Simulation summary

TlOsF6 [R-3]
functional: r²SCAN
calculated smallest direct band-gap energy E_g,dir: 2.03 eV

Sr3Ge2O4Se3 [#160]
functional: r2SCAN+rVV10
net magnetic moment μ: 0.0 Bohr magnetons per atom

wurtzite GaAs
functional: r²SCAN
crystal density: 5.28 g/cc
formation energy with respect to competing phases: 11 meV per atom
cohesive energy E_c: 3.30 eV atom⁻¹
experiment: GaAs (F-43m): density = 5.3 g/cm³ (298 K); GaAs (zincblende, F-43m): cohesive energy = 3.34 eV per atom

ZrVCl6 [#163]
functional: r2SCAN+U+rVV10
formation energy from the elements: -1.9 eV atom⁻¹

TiNi3 [P63/mmc]
functional: r²SCAN
crystal density: 8.16 g/cc
formation energy with respect to competing phases: 15 meV per atom
cohesive energy E_c: 5.11 eV atom⁻¹
electronic DOS g(E_F): 0.28 per eV per atom

K4HgAs2 [#166]
functional: PBE
average volume per atom: 39 Å³/atom
experiment: volume = 37.93 Å³/atom (diffraction)

BaAl2SiTe6 [P1]
functional: HSEsol
average volume per atom: 33 Å³/atom

HfMoSb4 [#8]
functional: PBE
formation energy from the elements: -0.2 eV atom⁻¹

CoMoBr6 [#1]
functional: r2SCAN+U+rVV10
formation energy from the elements: -0.6 eV atom⁻¹

NiInCl3 [#221]
functional: r2SCAN+U+rVV10 fit to orders, mean field
T_N^MF (total-energy mapping): 530 K

MgCdPN3 [Cc]
functional: HSEsol
formation energy with respect to competing phases: 41 meV per atom

WRu4Al3 [Im-3m]
functional: r²SCAN
average volume per atom: 14 Å³/atom

Li4NH [#88]
functional: r²SCAN
average volume per atom: 10 Å³/atom
experiment: volume = 9.79 Å³/atom (293 K, diffraction)

filled skutterudite SmFe4P12
functional: r²SCAN
average volume per atom: 14 Å³/atom

Ba2Pd [#164]
functional: r2SCAN+rVV10
crystal density: 4.61 g/cc
formation energy with respect to competing phases: 19 meV per atom
cohesive energy E_c: 3.36 eV atom⁻¹
electronic DOS g(E_F): 0.51 per eV per atom

Ba3Hf2SnO9 [#164]
functional: r²SCAN
average volume per atom: 14 Å³/atom

LuHfNbO6 [P312]
functional: r²SCAN
net magnetic moment μ: 0.0 Bohr magnetons per atom

Ca2MgMn6P6 [#148]
functional: r2SCAN+rVV10
net magnetic moment μ: 0.0 Bohr magnetons per atom

RbLuHfO4 [#14]
functional: HSEsol
calculated SOC-corrected band gap: 5.90 eV
formation energy with respect to competing phases: 20 meV per atom

Ra2FeO3I [#129]
functional: r2SCAN+U
net magnetic moment μ: 0.0 Bohr magnetons per atom

CaPtO3 [Cmcm]
functional: r2SCAN+rVV10
crystal density: 8.32 g/cc
formation energy with respect to competing phases: -36 meV per atom
cohesive energy E_c: 5.23 eV atom⁻¹

Cs6GaSb3 [#11]
functional: r2SCAN+rVV10
crystal density: 4.73 g/cc
formation energy with respect to competing phases: -58 meV per atom
cohesive energy E_c: 2.24 eV atom⁻¹

Ba2InTaO6 [#166]
functional: HSE06
calculated bandgap: 4.1 eV

KAlSiO4 [#82]
functional: diffusion Monte Carlo on cohesion (with LDA's fixed nodes)
E_coh (DMC): 5.92 eV atom⁻¹

Ba2La2Mn4O11 [#47], double counting: following, kelvin: 600
functional: PBEsol+DMFT at 600 K, paramagnetic
DMFT band gap in the paramagnetic phase: 0.5 eV
largest persistent on-site moment along one axis in the paramagnetic DMFT solution: 3.8 Bohr magnetons
largest equal-time local moment ⟨m_z²⟩^(1/2) from dynamical mean-field theory (DMFT): 3.95 Bohr magnetons

Ba2MgH6 [#164]
functional: derived from G0W0@HSE06
band gap increase from HSE06 to G0W0: 1.24 eV

Y2CdO2Br4 [#11]
functional: r²SCAN
average volume per atom: 24 Å³/atom

Tc4Al11 [#2]
functional: r²SCAN
average volume per atom: 14 Å³/atom

CaY2Pt [Pnma]
functional: PBE
formation energy from the elements: -0.6 eV atom⁻¹

TaIrGe [F-43m]
functional: PBEsol
crystal density: 13.98 g/cc

CsSnS3 [P-1]
functional: derived from the RPA on formation and cohesion (on PBEsol's orbitals)
random-phase approximation (RPA) formation energy E_f normalized per S atom: -1.45 eV

CoMnS2 [I-42d]
functional: r²SCAN
average volume per atom: 19 Å³/atom